Computed values

Formula	Space group	System	Method	Remark	Result	lab value
Ca2Co3Cd	R-3m	spins 120° order	r2SCAN meta-GGA	-	DOS within ~0.2 eV of EF 0.773 states/eV per atom; largest local spin magnetic moment μ_spin 1.590 Bohr magnetons	-
ThNa2Sb2	#164	under +1.5% shear between [1-100] and [11-20]	SOGGA11	-	strain energy Es 0.564 meV/atom; τ 0.288 GPa	-
B3AlP3As	Pmm2	-	DFT (PBEsol)	-	lowest zone-center optical phonon frequency (negative if imaginary) 96.39 1/cm	-
Cs3ClBr2	P-3m1	-	r2SCAN-L	-	electron effective mass 0.41 m_0	-
In3Pu	#123	+2.4% (001) biaxial strain	DFT-LDA	not the ground state	calculated band gap Eg 0.0 eV	-
Cr11Si5	#221	-	DFT (PBEsol)	doubtful	DOS within ~0.4 eV of EF 0.993 states/eV per atom; spin polarization near EF -20.91 %; modulus of rigidity (Hill average) 71.53 GPa; polycrystalline Young's modulus (Hill) 193.4 GPa; elastic stiffness constant C11 269.6 GPa; elastic stiffness constant C12 191.7 GPa	-
AgBC4N4	#215	-	HSE06 hybrid DFT	-	calculated minimum vertical band gap 6.165 eV; 50th-percentile optical transition energy 10.47 eV	-
TiSe2	#60	same cell size and shape as PbSe2	DFT (PBEsol)	doubtful	k (589 nm) 2.029	-
cubic SrVO3	Pm-3m	-	HSE06 hybrid DFT	-	mean atomic volume 11 Å³ per atom	volume 11.33 Å³/atom (diffraction)
FeRuP4	#10	-1% (001) biaxial strain	HSE06 hybrid DFT	doubtful: the k-points may have missed a band edge, or a crossing of bands	calculated minimum vertical band gap 2.066 eV	-
Bi2FeSrO6	#146	FM configuration	r2SCAN meta-GGA	-	magnetic moment 0.4 μB per atom	-
Pb2AgLiCl6	#146	-	DFT (PBEsol)	-	50th-percentile optical transition energy 6.468 eV	-
rocksalt SnSe	-	(111)-plane biaxial strain: +2.25%, cell clamped out of plane	r2SCAN meta-GGA	-	strain energy Es 8.868 meV/atom; mean in-plane stress (negative in compression) 2.470 GPa	-
TiMoSi2C4	P3m1	-	r2SCAN+SOC	-	DOS within ~0.2 eV of EF 0.226 states/eV per atom	-
FeLu2As2	#36	-	DFT (PBE)	-	magnetic moment 0.0 μB per atom	-
Si2H7N3O2	#2	-	optB86b-vdW	-	electron effective mass 3.20 m_0	-
Pb2SeS	P4/mmm	+1.5% biaxial strain in the (001) plane	r2SCAN meta-GGA	-	strain energy Es 5.243 meV/atom; mean in-plane stress (negative in compression) 1.956 GPa	-
Sn2IrRhBa	#119	+1.2% (100) biaxial strain	DFT-LDA	-	DOS within ~0.2 eV of EF 0.442 states/eV per atom	-
Ti3HfO8	#21	-	HSE06 hybrid DFT	-	calculated minimum vertical band gap 3.734 eV	-
Cu2C3S3	#2	at a pressure of 6 GPa	DFT (PBEsol)	-	DOS within ~0.4 eV of EF 0.282 states/eV per atom	-
Pt5ScAs	#123	-	MACE-MPA-0 (machine-learned potential)	-	mean atomic volume 17 Å³ per atom	-
Ag2HgSiS2Te2	C2	-	PET-MAD-S 1.6 (machine-learned potential)	-	ΔEf -0.3 eV per atom	-
GaIn6Sr2	#164	same cell size and shape as Sr2In6Sn	DFT (PBEsol)	doubtful	DOS within ~0.2 eV of EF 0.425 states/eV per atom	-
Cu3NS4	#121	same cell size and shape as Cu3BS4	HSE06 hybrid DFT	doubtful	calculated band gap Eg 0.9 eV	-